Crystal; Space group; lab value; Functional; Remark; Volume [Å³ per atom]
MgIr4; I4/m; -; r2SCAN+rVV10; -; 14.3
A15 Cr3Pt; -; volume = 13.03 Å³/atom (diffraction); PBEsol; -; 12.3
Si3C2Ge; Pmn21; -; r2SCAN; -; 12.8
PtPdNi2; R-3m; -; r2SCAN; -; 13.3
Be2Si2PSbAs2; P1; -; r2SCAN; -; 19.7
Cs2MoO2S2; C2/c; -; LDA; doubtful: it relaxed to a cell whose proportions differ from the given one's by over 8%; 25.3
LiVOsSn; F-43m; -; r2SCAN; -; 14.8
Ta2PtAl3; P63/mmc; -; r2SCAN; -; 15.4
CaBiSe2F; P4/nmm; -; rev-vdW-DF2; -; 23.9
Mg5In6Al; Immm; -; r2SCAN; -; 22.4
Sr2TaN3; C2/c; volume = 17.68 Å³/atom (diffraction); HSE06; -; 17.8
La4Fe3CoSn4N4; I-42m; -; MACE-MPA-0 (machine-learned potential); -; 18.0